Simulation summary

* YCu in #194: MACE-MPA-0 (machine-learned potential) (remark: without LO-TO splitting) highest-frequency Γ mode without LO–TO splitting 221 cm^-1
* D022 TaPd3 in I4/mmm: DFT (r2SCAN) volume 15.2 Å³/atom; vs observed: volume = 15.01 Å³/atom (diffraction)
* Ru4NiPd3Si4 in I-42m: DFT (PBEsol) (remark: doubtful: the cell is unstable against strain in DFT) single-crystal elastic constant C11 -999.9 GPa, single-crystal elastic constant C12 1454 GPa, single-crystal elastic constant C13 182.4 GPa, single-crystal elastic constant C33 387.8 GPa, single-crystal elastic constant C44 50.89 GPa
* Cu2GaBS4 in #82, +3% uniaxial strain along [100]: TASK calculated band-gap energy 2.52 eV
* Cu2CdSiS4 in I-42m: hybrid DFT (HSE06) ΔHf -0.66 eV atom⁻¹
* AlTe in I4/mcm: DFT (LDA) volume 26.4 Å³/atom
* Nb4MoAl in P4/mmm: DFT (PBEsol) D(E) averaged from about 0.2 eV below to about 0.2 eV above EF 0.578 states/eV per atom, G_VRH 66.23 GPa, VRH-averaged elastic modulus E 177.8 GPa, single-crystal elastic constant C11 284.4 GPa, single-crystal elastic constant C12 149.8 GPa, single-crystal elastic constant C13 132.1 GPa
* BaCaTe2 in R3m, on the lattice of BaSrTe2: DFT (PBEsol) static εr 13.9